{"compound": "BP", "space_group": "P6̄m2", "method": "r²SCAN+rVV10", "atomic volume [A^3/atom]": 16, "expt.": "BP (F-43m): volume = 11.77 Å³/atom (diffraction)"}
{"compound": "AlBP₂", "space_group": "C2/m", "method": "rev-vdW-DF2", "d_min(B–first shell) [Å]": 1.769, "maximum first-shell bond length around boron [Å]": 2.129}
{"compound": "Ti₃Nb intermetallic", "space_group": "Imm2", "system": "ε_biax = -3% in the (100) plane", "method": "GGA-PBE", "electronic density of states near the Fermi level (within about 0.2 eV) [states/eV per atom]": 1.254, "average Fermi velocity [10⁵ m/s]": 2.786, "E_strained − E_unstrained [meV/atom]": 27.46, "avg. in-plane stress (+ = tension) [GPa]": -8.091}
{"compound": "FeCoCu intermetallic", "space_group": "P3m1", "method": "GGA-PBEsol", "E_f [eV atom⁻¹]": 0.1}
{"compound": "As₅O₉Rb₃", "space_group": "P31m", "method": "GGA-PBE", "atomic volume [A^3/atom]": 22}
{"compound": "CdGa2Se4", "space_group": "I-4", "system": "on the lattice of CdGa2S4", "method": "HSE06@PBE", "calculated band-gap energy [eV]": 2.4, "expt.": "unstrained CdGa2Se4 (I-4): band gap = 2.43 eV (single crystal, photoelectric measurements)"}
{"compound": "tetragonal Ruddlesden-Popper Sr3Hf2O7", "space_group": "I4/mmm", "system": "at 7.5 GPa", "method": "GGA-PBE", "ΔV/V_0 [%]": -4.826}
{"compound": "Ge₃O₈Si", "space_group": "C2/m", "system": "-2.4% strain along the [100] axis, no transverse cell relaxation", "method": "PBEsol+D3", "E_strained − E_unstrained [meV/atom]": 4.646, "σ (uniaxial, tension positive) [GPa]": -6.954}
{"compound": "tetragonal BaO₃Ti", "method": "GGA-PBEsol", "calculated band-gap energy [eV]": 1.8, "expt.": "band gap = 3.1 eV (powder, diffuse reflectance)"}
{"compound": "Ge₂HfN₈Si₃", "space_group": "Pm", "system": "ε_biax = -0.8% in the (100) plane", "method": "GGA-PBEsol", "maximum first-shell bond length around hafnium [Å]": 2.046, "out-of-plane strain ε_⊥ for the (100) orientation [%]": 0.575}
{"compound": "CdGa2O4", "space_group": "R3m", "system": "+4.5% shear strain between [1-100] and [0001]", "method": "MACE-MPA-0 (machine-learned potential)", "E_strained − E_unstrained [meV/atom]": 1.995, "shear component of the stress tensor [GPa]": 1.135}
{"compound": "tantalum vanadium oxide TaVO₅", "space_group": "Cmmm", "system": "P = 1.5 GPa", "method": "r²SCAN", "atomic volume [A^3/atom]": 17, "expt.": "TaVO5 (Pnma) at ambient pressure: volume = 16.19 Å³/atom (diffraction)"}
{"compound": "mercury zinc telluride Hg₃ZnTe₄", "space_group": "P4̄m2", "system": "ε_biax = +1.2% in the (001) plane", "method": "LDA", "E_strained − E_unstrained [meV/atom]": 1.289, "avg. in-plane stress (+ = tension) [GPa]": 0.544}
{"compound": "tungsten iridium oxide WIrO₆", "space_group": "P4/mmm", "system": "uniaxial strain ε = +1.2% along [001]", "method": "r²SCAN", "atomic volume [A^3/atom]": 14}
{"compound": "Cd₂Hg₂S₃Se", "space_group": "P3m1", "system": "ε_biax = -1% in the (112̄0) plane", "method": "LDA", "atomic volume [A^3/atom]": 25}
{"compound": "SrTiO2Se", "space_group": "Pmm2", "method": "HSEsol", "calculated lowest direct bandgap [eV]": 2.172}